DFT results

monoclinic ReSnTeS2Se (space group Cm, #8), +3% biaxial strain in the (010) plane by r2SCAN+D3(BJ)+SOC -> DOS within ~0.4 eV of EF 0.378 states/eV per atom
monoclinic ordered Hf0.25Ti0.75Se2 (space group C2/m, #12) by r2SCAN -> DOS within ~0.4 eV of EF 0.195 states/eV per atom
monoclinic HfTi2Zn2Al2 (space group C2/m, #12), +1.5% biaxial strain in the (001) plane by r2SCAN (remark: doubtful: the average over energy may be far from the value at the Fermi level itself, and can even change the other way) -> DOS within ~0.4 eV of EF 0.699 states/eV per atom
tetragonal Pu2InGe (space group P4/mmm, #123) by WC (remark: not the ground state) -> DOS within ~0.4 eV of EF 2.301 states/eV per atom, largest single-site spin moment (m_max) 4.911 μB
hexagonal Zr2FeIn3 (space group P6_3/mmc, #194) by SOGGA11 (remark: not the ground state) -> DOS within ~0.4 eV of EF 1.124 states/eV per atom, spin polarisation of the electronic states near the Fermi level -19.71 %
LaCu3O4 (space group Pm-3n) by MS1 -> DOS within ~0.4 eV of EF 0.398 states/eV per atom
trigonal HfAlNbN3 (space group P3m1, #156) by LAK -> DOS within ~0.4 eV of EF 0.185 states/eV per atom
Co6NiTa2V2 (space group P3m1) by HSE06 -> DOS within ~0.4 eV of EF 0.411 states/eV per atom
tetragonal NbRu5CoAl5 (space group I-4m2, #119) by r2SCAN+rVV10 -> DOS within ~0.4 eV of EF 0.528 states/eV per atom
La8P3NS3 (space group R-3m), +2% biaxial strain in the (10-10) plane, other dimensions held by PBEsol -> DOS within ~0.4 eV of EF 0.620 states/eV per atom, energy difference ΔE with respect to the unstrained lattice 11.09 meV/atom, avg. in-plane stress (+ = tension) 3.211 GPa
tetragonal HgInGa4Se8 (space group P-42m, #111) by LDA -> DOS within ~0.4 eV of EF 0.270 states/eV per atom
monoclinic HfZr5N5 (space group C2/m, #12) by PBEsol -> DOS within ~0.4 eV of EF 0.372 states/eV per atom
monoclinic Sn4S2OSe3Te2 (space group Pm, #6) by LDA -> DOS within ~0.4 eV of EF 0.252 states/eV per atom
Mn3Sn2 (space group Pnma) by PBEsol -> DOS within ~0.4 eV of EF 0.934 states/eV per atom, spin polarisation of the electronic states near the Fermi level -8.02 %, largest single-site spin moment (m_max) 2.398 μB; vs expt.: ordered moment 3 μB (powder, for Mn, neutron diffraction at low temperature)
tetragonal Mn2Rh5Cu (space group I4/mmm, #139) by r2SCAN-L (remark: not the ground state) -> DOS within ~0.4 eV of EF 1.190 states/eV per atom, largest single-site spin moment (m_max) 3.315 μB
hexagonal Laves phase Mn2Co3Ge, -1.5% biaxial strain in the (11-20) plane by HSE06 -> DOS within ~0.4 eV of EF 0.304 states/eV per atom, spin polarisation of the electronic states near the Fermi level -14.25 %, largest single-site spin moment (m_max) 4.160 μB, energy difference ΔE with respect to the unstrained lattice 5.042 meV/atom, avg. in-plane stress (+ = tension) -4.257 GPa
monoclinic CHN5Te3 (space group Cc, #9) by r2SCAN+D3(BJ) -> DOS within ~0.4 eV of EF 0.205 states/eV per atom
trigonal HfNbSe4 (space group P-3m1, #164) by r2SCAN+rVV10 -> DOS within ~0.4 eV of EF 0.355 states/eV per atom
orthorhombic Ni2AgCu6Sn3 (space group Imm2, #44), at 10 GPa by SG4 -> DOS within ~0.4 eV of EF 0.374 states/eV per atom
Fe3Pt12Al (space group P4/mmm) by r2SCAN -> DOS within ~0.4 eV of EF 0.665 states/eV per atom, spin polarisation of the electronic states near the Fermi level -0.88 %, largest single-site spin moment (m_max) 3.544 μB
monoclinic ordered Hf0.25Zr0.25Ti0.5NiSi (space group Cm, #8), +1.6% uniaxial strain along [100] by v2-sregTM -> DOS within ~0.4 eV of EF 0.636 states/eV per atom
monoclinic Cu5Au5Sn2 (space group P2, #3), at 10 GPa by BEEF-vdW -> DOS within ~0.4 eV of EF 0.271 states/eV per atom
W18O49 (space group P2/m), -0.75% biaxial strain in the (001) plane by r2SCAN -> DOS within ~0.4 eV of EF 0.187 states/eV per atom, avg. in-plane stress (+ = tension) -3.917 GPa
FePdCu2 (space group I-4m2), spins up-up-down by PBEsol -> DOS within ~0.4 eV of EF 0.826 states/eV per atom, spin polarisation of the electronic states near the Fermi level -19.85 %, largest single-site spin moment (m_max) 2.930 μB, energy difference E − E(ferromagnetic start) 62.15 meV per Fe atom